First-principles data

compound & symmetry & system & method & remark & result & experiment \\
\hline
BaSbS2I & C2/c, no. 15 & - & PBE & - & calculated band gap Eg 1.75 eV & - \\
matlockite-type europium oxide chloride & - & - & PBE & - & mean atomic volume 18.2 A^3/atom & volume 17.54 Å³/atom (diffraction) \\
DySeF & P4/nmm, no. 129 & - & r²SCAN & 4f moments left out & total magnetic moment per atom 0.00 Bohr magnetons per atom & - \\
vanadium trioxide (V2O3) & C2/m, no. 12 & - & r2SCAN+U & - & E_f -2.35 eV atom⁻¹ & V2O3 (R-3c): formation enthalpy -290 kcal/mol (298 K) \\
LaMg2Ag & R-3m & - & r²SCAN & - & mean atomic volume 24.8 A^3/atom & - \\
Ba4HfTi3O12 & R-3m, no. 166 & - & r2SCANh & - & calculated band gap Eg 3.47 eV & - \\
UNi4Al & Cmmm & - & r²SCAN & - & maximum magnetic moment on an individual atom 1.81 Bohr magnetons; magnetization 0.00 T; abs(P(EF)) 0.0 %; energy by which FM order is favored over the best competing order -21 meV per magnetic atom & - \\
K2Si4S9 & P1, no. 1 & compare: mixture & PBEsol & - & Eg (PBEsol) 2.47 eV & - \\